Computed values

According to DFT-PBEsol, Al2Ga4P3Sb2As (No. 146) has an atomic volume of 23.2 Å3/atom. At the DFT (LDA) level, the Sn3Au3In(0001) surface (No. 148) (t_film = 11.9 Å) (remark: doubtful: it includes the strain energy of another functional's geometry) shows a specific surface energy of 0.53 J m⁻². At the HSE12s level, the Ga2PdMn(110) surface (No. 123) (t_film = 7.9 Å) shows a DOS near EF (about ±0.2 eV) of 0.298 states/eV per atom, a degree of spin polarisation around EF of -14.65 % and a largest local magnetic moment (spin contribution) of 4.213 μ_B. According to PET-OMAD-S (machine-learned potential), WSiGe (No. 38) has an atomic volume of 14.4 Å3/atom. According to PET-OMat-S (machine-learned potential), Pd2ErSi2 (No. 139) has an atomic volume of 17.0 Å3/atom. When Pd2ErSi2 (I4/mmm) is measured, the volume is 16.34 Å³/atom (diffraction). According to DFT (r2SCAN), a Ge-on-B substitution (Ge_B) in hexagonal Mg3BN3 (x_Ge = 25%) has a net μ_spin per cell of 1 μ_B and a largest local magnetic moment (spin contribution) of 0.211 μ_B. At the AM05 level, the OsSr2H6(110) surface (No. 225) (t_film = 8.0 Å) shows an ionisation energy of 3.40 eV. At the HISS level, a Li-on-Ga substitution (Li_Ga) in Ga2ScLa (No. 123) (x_Li = 25%) shows a DOS near EF (about ±0.4 eV) of 0.468 states/eV per atom. According to DFT-PBEsol, a film, in (0001) orientation, of CuAu3 (approximately 12 Å in thickness, {0001}-oriented with respect to the parent hexagonal axes) (remark: doubtful) has a DOS near EF (about ±0.2 eV) of 0.321 states/eV per atom. According to hybrid DFT (HSE06), the In3Pt2Y2(001) surface (No. 12) (t_film = 20.3 Å) has a DOS near EF (about ±0.2 eV) of 0.514 states/eV per atom. At the SG4 level, the Al4Cu2Ti(11-20) surface (No. 160) (t_film = 7.0 Å) shows a DOS near EF (about ±0.2 eV) of 0.580 states/eV per atom. According to WC, LaAu9Zn3 (P-1) has a DOS near EF (about ±0.4 eV) of 0.343 states/eV per atom. According to HSE06+D3, AlSiS3 (No. 162) has a C44 of 2.06 GPa and a Hill-averaged Poisson ratio of 0.263. According to DFT (r2SCAN), a neutral Hf vacancy (V_Hf) in TiZr2HfN4 (No. 12) (32-atom host supercell, chemical potentials taken from the elemental phases) has a formation enthalpy of 2.53 eV. According to hybrid DFT (HSE06), a neutral Se vacancy (V_Se) (site 1 of 2) in Mo3WSe2Te6 (No. 8) (24-atom host supercell, chemical potentials taken from the elemental phases) (remark: doubtful: it includes the strain energy of another functional's geometry) has a formation enthalpy of 3.56 eV. According to MACE-MPA-0 (machine-learned potential), Sc6As2PSb3 (No. 12) has a polycrystalline transverse sound velocity of 2.969 km/s and a Debye characteristic temperature from elastic data of 347.1 K.